First-principles data

* TbNi10Si2 [P4/nmm]: DFT (PBE) formation energy per atom -0.44 eV per atom
* hexagonal Ge$_2$Sb$_2$Te$_5$ [P$\bar{3}$m1], -2.4% (0001) biaxial strain, out-of-plane dimension fixed: rVV10 mean nearest-neighbour distance 3.003 Å, smallest first-neighbour distance of tellurium 2.988 Å, first-shell Te bond distance (max.) 3.211 Å
* cubic LaSnAlTiO$_6$ [F$\bar{4}$3m], under uniaxial strain of -3.6% in the [001] direction: DFT (PBEsol) calculated density 6.373 g/cm3, mean nearest-neighbour distance 2.039 Å, smallest first-neighbour distance of tin 2.683 Å, first-shell Sn bond distance (max.) 2.746 Å, average transverse strain 1.141 %
* NaCl-type ScP: PET-OMAD-S (machine-learned potential) formation energy per atom -1.55 eV per atom; vs measured: formation enthalpy = -343 kJ/mol (298 K, Knudsen effusion at 1767-2209 K)
* NbWS4, sheet, +2.4% biaxial strain in its plane: AM05 work function φ 6.01 eV
* BiVS4 [P-6m2]: DFT-LDA density of states within about 0.2 eV of the Fermi energy 0.772 states/eV per atom, near-E$_F$ spin polarization -28.31 %, highest spin magnetic moment among all atomic sites 0.614 μB
* hexagonal Co$_2$AgCu [P$\bar{6}$m2]: DFT (PBEsol) density of states within about 0.2 eV of the Fermi energy 1.053 states/eV per atom, average v$_F$ 3.087 10⁵ m/s, near-E$_F$ spin polarization -70.06 %, Hill shear modulus 65.09 GPa, Hill-averaged Young's modulus 173.3 GPa, c$_{11}$ 290.9 GPa
* trigonal ordered In0.25Ga0.25Al0.5P [P3m1], (0001) in-plane biaxial strain of +1.5%: DFT (PBEsol) strain component in the direction normal to (0001) -0.719 %